[GGA-PBE] ordered YTa₀.₅Nb₀.₅O₄ in C2, uniaxial ε_[100] = +2.4%, ε_⊥ = 0: calculated direct gap E_g,dir = 3.881 eV
[GGA-PBE] Na2WO4 in Fd-3m, +0.8% biaxial strain in the (001) plane: electron band mass = 0.55 m₀
[GGA-PBE] ordered In₀.₇₅Ga₀.₂₅Te, two-dimensional crystal, biaxial strain ε_∥ = +3%: CBM depth below vacuum = 4.47 eV
[MACE-MPA-0 (machine-learned potential)] PtTe2 in P-3m1: mean atomic volume = 26.1 Å³/atom [observed: volume = 24.43 Å³/atom (diffraction)]
[GGA-PBE] LaY in R-3m: formation energy per atom = 0.01 eV per atom
[vdW-DF-cx] SrPbTiSnO₆ in F-43m (remark: doubtful: it includes the strain energy of another functional's geometry): formation energy per atom = -2.50 eV per atom
[MS2] ordered In₀.₅Ga₀.₅Sb in P3m1 (remark: doubtful: it includes the strain energy of another functional's geometry): formation energy per atom = -0.09 eV per atom
[GLLB-SC] Ge₂SiN₄ in P2₁/m, +2.4% biaxial strain parallel to (001): electron band mass = 0.33 m₀
[GGA-PBE] NaHZnP₂O₇ in P-1, +3% strain applied along the [100] axis: ΔE vs. the undeformed cell = 1.455 meV/atom, axial stress under uniaxial loading (tensile positive) = 1.292 GPa
[vdW-DF-C09] MgZn₅O₆ in P3m1: calculated bandgap energy = 1.16 eV
[SevenNet-0 (machine-learned potential)] InB₄N₅ in R3m (remark: doubtful: it relaxed to a cell whose proportions differ from the given one's by over 8%): formation energy per atom = -0.53 eV per atom
[vdW-DF2] CoCu3 in R-3m, -4.5% biaxial strain in the (11-20) plane: net spin moment = 0.40 μB per atom
[GW (G0W0 from PBE)] TiSnS₂Se₂ in P3m1, in the HfSnS₂Se₂ lattice: calculated direct gap E_g,dir = 1.261 eV
[PBE+D3(BJ)] ordered In₀.₅Ga₀.₅S₀.₂₅Se₀.₇₅ in P3m1, -1% biaxial strain parallel to (0001): mean atomic volume = 25.7 Å³/atom
[GGA-PBEsol] PbSiGe₂ in P-4m2, in the SnSiGe₂ lattice: bulk modulus B_0 = 70 GPa
[r²SCAN] defect chalcopyrite CdAl2S4 in I-4, +2.4% biaxial strain in the (110) plane, other dimensions held: electron band mass = 0.28 m₀
[GGA-PBEsol] CoPd₃Cu₂Sn₆ in P-3m1, in the CoAg₃Cu₂Sn₆ lattice: DOS near E_F (about ±0.4 eV) = 0.544 states/eV per atom
[PET-OMat-S (machine-learned potential)] Pt₃IrSi₄ in Pm: formation energy per atom = -0.70 eV per atom
[GGA-PBEsol] ordered W₀.₅Mo₀.₅ in Cmmm, under 6 GPa pressure: DOS near E_F (about ±0.2 eV) = 0.535 states/eV per atom, average Fermi velocity = 8.039 10⁵ m/s, enthalpy relative to the CuPt-type phase = -420.5 meV/atom
[SevenNet-0 (machine-learned potential)] HfNbTi2O8 in Pmmm: modulus of rigidity (Hill average) = 81.23 GPa, Hill-averaged Young's modulus = 215.8 GPa, ν (Hill average) = 0.328, isotropic aggregate V_P = 7.337 km s⁻¹, isotropic aggregate V_S = 3.710 km s⁻¹, elastic-constant Debye temperature T_D = 546.9 K
[PBE+D3(BJ)] γ-InSe in R3m: unit-cell parameter a = 4.037 Å, cell parameter along the c axis = 24.90 Å, mass per unit volume = 5.492 g/cm^3, average distance from each atom to its closest neighbor = 2.661 Å [observed: a = 4.002, c = 24.961 Å (γ, single crystal), density = 5.53 g/cm³ (rhombohedral)]
[PBE+D3(BJ)] MoWS4 in P-6m2, +1% biaxial strain in the (0001) plane: ΔE vs. the undeformed cell = 2.906 meV/atom, average in-plane normal stress (+ tensile, − compressive) = 2.829 GPa
[SevenNet-l3i5 (machine-learned potential)] ZrAl3-type MnPd₃: mean atomic volume = 15.3 Å³/atom [observed: volume = 14.83 Å³/atom (diffraction)]
[GGA-PBE] VSnS₂Se₂, two-dimensional crystal: unit-cell parameter a = 3.472 Å, lattice constant b = 6.512 Å, average distance from each atom to its closest neighbor = 2.483 Å, thickness d from the bottommost to the topmost atom = 3.257 Å, distance from sulfur to the closest atom in its first coordination shell = 2.408 Å, longest center-to-vertex distance in the S coordination polyhedron = 2.621 Å
[GGA-PBE] Ti₂Mo₅CrN₈ in P3m1, +3% biaxial strain parallel to (0001): mean atomic volume = 10.2 Å³/atom
[LDA] BaSnS₂ in P2₁/c, (010) biaxial strain, ε_∥ = +3%, ε_⊥ = 0: electron band mass = 0.38 m₀
[r²SCAN] LiAsSe₂ in Cc (remark: doubtful: it includes the strain energy of another functional's geometry): formation energy per atom = -0.64 eV per atom
[rev-vdW-DF2] In₂B₃N₅ in Fmm2, under 0.5 GPa pressure (remark: doubtful): electron band mass = 0.56 m₀
[PBEsol0] HfSiO₄ in F-43m: calculated direct gap E_g,dir = 7.111 eV
[PET-OMat-S (machine-learned potential)] CoCu in P4/nmm: bulk modulus B_0 = 162 GPa
[GGA-PBEsol] TiCrO3 in R3c: mean atomic volume = 9.7 Å³/atom
[PET-OMAD-S (machine-learned potential)] WHf2SnS8 in C2/m: formation energy per atom = -0.99 eV per atom